Simulation summary

LiY₃SiSe₆S [P6₃, hexagonal] by r²SCAN+rVV10 → maximum longitudinal piezoelectric constant e33 1.90 C m⁻², maximum longitudinal piezoelectric strain coefficient 102.7 pC/N, maximum longitudinal piezoelectric voltage coefficient 254.7 mV m/N, maximum shear-mode piezoelectric charge coefficient 114.6 pC/N, hydrostatic charge constant (dh) 13.8 pC/N, max. k_t² 25.1 %
NbOF3 [Imm2] by r²SCAN+rVV10 → D_calc 4.30 g/cm³, energy above the convex hull of competing phases 71 meV per atom, energy of cohesion 5.67 eV/atom
BaHf(BO₃)₂ [R-3, rhombohedral] by r²SCAN+rVV10 → volume 12.8 Å^3/atom [expt.: BaHf(BO3)2 (R3c): volume 13.00 Å³/atom (295 K, diffraction)]
beta-OsP₄ by r2SCAN → ΔEf -0.47 eV/atom